First-principles data

## Hf3Ge2 [P4/mbm, tetragonal], +3.6% [110] uniaxial strain
GGA-PBEsol results
cell volume per atom: 18.6 Å3/atom

## Al3Ti2N3O4 [I-4m2, tetragonal]
SevenNet-l3i5 (machine-learned potential) results
cell volume per atom: 11.1 Å3/atom

## AlB2N3 [P-6m2]
rev-vdW-DF2 results
cell volume per atom: 10.7 Å3/atom

## gamma-Ca2SiO4 [Pnma, orthorhombic], under biaxial strain of -1.2% in the (010) plane
PET-MAD-S 1.6 (machine-learned potential) results
cell volume per atom: 13.5 Å3/atom
experiment: unstrained Ca2SiO4 (Pnma): volume = 13.81 Å³/atom (diffraction)

## ScSnSe2I [I-4m2], +2% uniaxial strain along [001]
LDA results
cell volume per atom: 31.9 Å3/atom

## ordered Cd0.8Hg0.2Te [Imm2, orthorhombic]
Stillinger-Weber (force field) results
cell volume per atom: 33.9 Å3/atom

## ordered CdSe0.75Te0.25 [P3m1, trigonal], +1.5% [0001] uniaxial strain
PET-OMat-S+D3(BJ) (machine-learned potential) results
cell volume per atom: 30.3 Å3/atom

## chalcopyrite AgGaS2 [I-42d]
GGA-PBEsol results
cell volume per atom: 21.0 Å3/atom
experiment: volume = 21.30 Å³/atom (diffraction)

## NbRu11 [R32, rhombohedral]
GFN1-xTB (tight binding) results
cell volume per atom: 14.3 Å3/atom

## TaNbMo2P4 [Pmm2, orthorhombic]
r²SCAN results
cell volume per atom: 15.1 Å3/atom

## Hf3Ru2N5 [Immm, orthorhombic]
SevenNet-l3i5 (machine-learned potential) results
cell volume per atom: 11.3 Å3/atom

## MnFePt6 [P4/mmm], +0.8% biaxial strain in the (100) plane
PET-OMat-S (machine-learned potential) results
cell volume per atom: 15.1 Å3/atom

## B2 PdLi, under biaxial strain of +2% in the (001) plane
r²SCAN results
cell volume per atom: 13.3 Å3/atom
experiment: unstrained PdLi (Pm-3m): volume = 13.31 Å³/atom (diffraction)

## M'-YTaO4 [P2/c]
GGA-PBEsol results
cell volume per atom: 12.1 Å3/atom
experiment: volume = 12.25 Å³/atom (diffraction)

## MoW4Ge3Si7 [Cm, monoclinic]
GGA-PBEsol results
cell volume per atom: 13.8 Å3/atom

## SnHfSi2O8 [Imm2], +0.8% biaxial strain in the (001) plane
GGA-PBEsol results
cell volume per atom: 10.2 Å3/atom

## GeSi2 [Imm2], at 2 GPa
r²SCAN results
cell volume per atom: 20.4 Å3/atom

## InSnTe2 [P4/mmm, tetragonal], under biaxial strain of -0.5% in the (001) plane
LDA results
cell volume per atom: 29.4 Å3/atom

## YScIn2N4 [Pmm2, orthorhombic], +1.6% [100] uniaxial strain
PET-OMat-S (machine-learned potential) results
cell volume per atom: 13.2 Å3/atom

## B20 PtAl
MACE-MPA-0 (machine-learned potential) results
cell volume per atom: 14.7 Å3/atom

## NaCo2BiO6 [P4mm]
PBE+U results
cell volume per atom: 12.8 Å3/atom

## InGaAl2O6 [R3, rhombohedral]
GGA-PBE results
cell volume per atom: 10.1 Å3/atom

## YAgOS [R3m, rhombohedral]
GGA-PBEsol results
cell volume per atom: 17.0 Å3/atom

## gamma-brass (Cu5Zn8)
PET-OMat-S (machine-learned potential) results
cell volume per atom: 13.4 Å3/atom
experiment: volume = 13.46 Å³/atom (diffraction)